Calculated properties

* Mo5Ru3 (space group P4/mmm): r²SCAN average volume per atom 15 Å³ per atom
* Co2Al2Ge (space group P-3m1): r²SCAN lowest optical-branch frequency at the BZ center (negative for an imaginary mode) 156.4 cm^-1
* MnCo (space group Pm-3m): GGA-PBEsol (remark: without LO-TO splitting) maximum zone-center phonon frequency (no LO-TO splitting) 274 cm^-1
* BaPtGa2 (space group R-3m): PET-OMat-S (machine-learned potential) lowest optical-branch frequency at the BZ center (negative for an imaginary mode) 52.16 cm^-1
* TiTaWGa (space group F-43m): rSCAN average volume per atom 16 Å³ per atom
* Ca6Al2N (space group C2/m): HSE12s DOS near EF (about ±0.2 eV) 0.907 states/eV per atom
* Hg3Mg3Se5Te (space group P3m1): MACE-MPA-0 (machine-learned potential) (remark: without LO-TO splitting) maximum zone-center phonon frequency (no LO-TO splitting) 281 cm^-1
* VAu (space group P4/nmm), on the lattice of TiAu: HISS net spin moment 1.4 μ_B/atom
* TaTe4 (space group P4/mcc), +0.8% uniaxial strain along [001]: r²SCAN lattice constant a 6.613 Å, unit-cell edge length c 6.970 Å, crystallographic density Dx 7.532 g/cc, mean nearest-neighbor separation 2.894 Å, shortest bond length from Ta to its first coordination sphere 2.894 Å, longest Ta–X distance (X = first-shell neighbor) 2.894 Å [measured: unstrained TaTe4 (P4/mcc): a = 6.51, c = 6.81 Å (powder X-ray diffraction)]
* Sc2MnOs2Sn (space group P-3m1): PBEsol+DMFT theoretical bandgap 0.0 eV
* GeSi5C2 (space group Pmm2), +1.2% uniaxial strain along [100]: HSE06 strain energy per atom 1.552 meV/atom, stress along the uniaxial loading direction (positive for tension) 2.800 GPa
* Ca4Mg4Sn3Ge (space group I4mm): r²SCAN frequency of the highest optical mode at Γ in the computed cell 280.1 cm^-1, ΔE_mix vs. P4/nmm CaMgSn and P4/nmm CaMgGe 10.02 meV/atom
* Sc3InY2N6 (space group P3m1): GGA-PBEsol (remark: without LO-TO splitting) maximum zone-center phonon frequency (no LO-TO splitting) 605 cm^-1
* Ti2Ru (space group I4/mmm): r²SCAN theoretical bandgap 0.0 eV
* Sc3In3GaN7 (space group R3m), (0001) biaxial strain, ε = -1%: r²SCAN lowest optical-branch frequency at the BZ center (negative for an imaginary mode) 67.67 cm^-1, direction-averaged optical dielectric constant 8.681, orientationally averaged refractive index in the long-wavelength limit 2.946
* HfCuNiAl (space group P6_3mc): SOGGA average volume per atom 14 Å³ per atom